hexagonal Sb2Te, substitutional Br on the Te site (Br_Te) (3-fold site), 1 in every 12 substituted by HISS -> near-Fermi-level density of states (DOS, window half-width ≈ 0.4 eV) 0.250 states/eV per atom
Zr2MoN3 (C2/m) by DFT-PBEsol -> V/N 11.0 Å³/atom
In3PAs2 (P21), Ge substituting for In (site 2 of 3), 1 in 12 by DFT-HSE06 -> computed max. energy gap near EF 0.230 eV, computed E_gap (HOMO-LUMO) 0.000 eV; vs experimental value: undoped In3PAs2 (alloy, F-43m): band gap 0.7 eV (0 K, transmission edge and photoluminescence)
triclinic Al2SnSi3O11 (P1) by rev-vdW-DF2 -> electron band mass 0.70 m₀